We ran SOGGA on ReFe2Ni (P4/mmm) (at 2.5 GPa) (remark: doubtful: it relaxed to a cell whose proportions differ from the given one's by over 8%) and found that its lowest zone-center optical phonon frequency (negative if imaginary) is 112.6 cm⁻¹. When Ba2Mg2As2O (I4/mmm) is calculated with MACE-MPA-0 (machine-learned potential), the lowest zone-center optical phonon frequency (negative if imaginary) is 62.18 cm⁻¹. When Zr2RuHg (P4/mmm) is calculated with optB86b-vdW, the formation energy is -0.40 eV/atom. When KLiCu2Br4 (I222) is calculated with PET-OMAD-S (machine-learned potential), the formation energy is -1.01 eV/atom. In experiments on YN (Fm-3m), the volume is 14.65 Å³/atom (diffraction). We ran HSE06 on YN (P63/mmc) and found that its cell volume per atom is 17.0 Å³ per atom. We ran PBEsol on PdSnBi2 (Cmmm) (on the lattice of PdSnSb2) and found that its lowest zone-center optical phonon frequency (negative if imaginary) is 32.58 cm⁻¹. When ScHfSnN (P-6m2) is calculated with SevenNet-0 (machine-learned potential), the incompressibility is 141 GPa. When Cu3In2ScO6 (C2/m) is calculated with r²SCAN, the lowest zone-center optical phonon frequency (negative if imaginary) is 63.69 cm⁻¹. We ran LDA on Hg3ZnSeTe3 (R3m) (remark: doubtful: it includes the strain energy of another functional's geometry) and found that its formation energy is -0.12 eV/atom. We ran HSE06 on Zr4Si2CN (P-3m1) (-2.25% biaxial strain in the (0001) plane) and found that its density of states within about 0.2 eV of the Fermi energy is 0.268 states/eV per atom, its E(ε) − E(0) is 13.97 meV/atom and its average in-plane stress (tensile positive) is -6.675 GPa. When AuInSn (F-43m) is calculated with HSE06, the density of states within about 0.2 eV of the Fermi energy is 0.271 states/eV per atom and the average Fermi velocity is 13.16 10⁵ m/s. When MgCdZn2Te4 (Amm2) is calculated with r²SCAN, the static dielectric constant ε_0 is 9.8. We ran LDA on SrPb5Si2Cl4 (C2/m) (remark: doubtful: it includes the strain energy of another functional's geometry) and found that its energy of mixing ΔE_mix (reference states: Sr3SiCl2 and Pb3SiCl2, both in space group Immm) is -67.39 meV/atom. We ran PBEsol on InGa6N5As2 (R3m) and found that its density of states within about 0.4 eV of the Fermi energy is 0.124 states/eV per atom. We ran PBEsol on CuNiSn (P42/mmc) and found that its cell volume per atom is 15.9 Å³ per atom. In experiments on ZrAl3 (tetragonal, I4/mmm) at ambient pressure, the band gap is 0 eV (a metal, no gap). When L12 zirconium trialuminide (at 6 GPa) is calculated with vdW-DF3-opt1, the calculated electronic band gap is 0.00 eV. When Hf2TaIn (P4/mmm) is calculated with SCAN+rVV10, the density of states within about 0.2 eV of the Fermi energy is 0.834 states/eV per atom and the average Fermi velocity is 4.032 10⁵ m/s. When MgCd2Zn4O7 (R3m) is calculated with LDA (remark: doubtful: it includes the strain energy of another functional's geometry), the formation energy is -1.59 eV/atom. We ran SCAN on AlNbO4 (I-4m2) and found that its formation energy is -3.10 eV/atom. We ran HISS on ScRhPt2 (P4/mmm) (+1% uniaxial strain along [100]) and found that its density of states within about 0.2 eV of the Fermi energy is 0.540 states/eV per atom, its average Fermi velocity is 6.065 10⁵ m/s, its E(ε) − E(0) is 1.044 meV/atom and its uniaxial stress (tension positive) is 2.199 GPa. We ran PET-OMat-S (machine-learned potential) on YCdGa (P63mc) (at 4 GPa) and found that its lowest zone-center optical phonon frequency (negative if imaginary) is 101.1 cm⁻¹. When Cd2Zn3S3Se2 (Imm2) is calculated with r²SCAN+D3(BJ)-ATM, the static dielectric constant ε_0 is 9.2. When Sb6WO12 (R-3) is calculated with MS0, the cell volume per atom is 16.5 Å³ per atom. We ran vdW-DF3-opt2 on CsYCdCl6 (P312) and found that its formation energy is -2.03 eV/atom. We ran WC on InPO2S2 (P1) (on the lattice of GaPO2S2) and found that its calculated electronic band gap is 2.00 eV. We ran r²SCAN+rVV10 on Sn2In2STe4 (P-3m1) and found that its lowest zone-center optical phonon frequency (negative if imaginary) is -50.70 cm⁻¹. When HfCu2 (I4/mmm) is calculated with r²SCAN, the ρ_0λ within the basal plane is 16.61 10⁻¹⁶ Ω m² and the ρλ along the c-axis is 45.57 10⁻¹⁶ Ω m². When AuAgSn (P4/nmm) is calculated with HSEsol, the density of states within about 0.2 eV of the Fermi energy is 0.280 states/eV per atom. We ran PBEsol on ordered Ba0.5Sr0.5F2 (P4/nmm) (2 + 2 superlattice) (remark: doubtful) and found that its hole eff. mass (directional harmonic avg.) is 3.419 mₑ. We ran PBEsol+SOC on EuOH (R-3m) (-3% biaxial strain in the (0001) plane) and found that its calculated electronic band gap is 0.00 eV. We ran r²SCAN on ordered AlAs0.5Sb0.5 (R3m) and found that its S-wave velocity of the polycrystalline material is 3.066 km/s and its Debye temperature from elastic constants is 341.7 K. We ran r²SCAN on Ti2Pt2InSb (I-42d) (remark: without LO-TO splitting) and found that its highest-frequency Γ mode without LO–TO splitting is 263 cm⁻¹.